Compound & Symmetry & Case & experiment & Theory & Remark & Conduction band minimum below the vacuum level [eV] \\
\hline
vacancy-ordered double perovskite Cl$_6$PdRb$_2$(111) slab & #225 & d$_{slab}$ = 17.1 Å & - & SCAN & - & 5.43 \\
SeSnTeZn(11$\bar{2}$0) slab & #160 & d$_{slab}$ = 4.1 Å & - & GGA-PBE & - & 3.61 \\
MoS$_4$W & #8 & 2D sheet, layer count 2 & - & DFT-LDA & doubtful & 4.34 \\
zinc-blende ZnSe & F-43m & (110) surface, 10.1 Å film & electron affinity = 4.12 eV ((110) face, photoemission ionisation energy minus band gap) & AM05 & - & 3.83 \\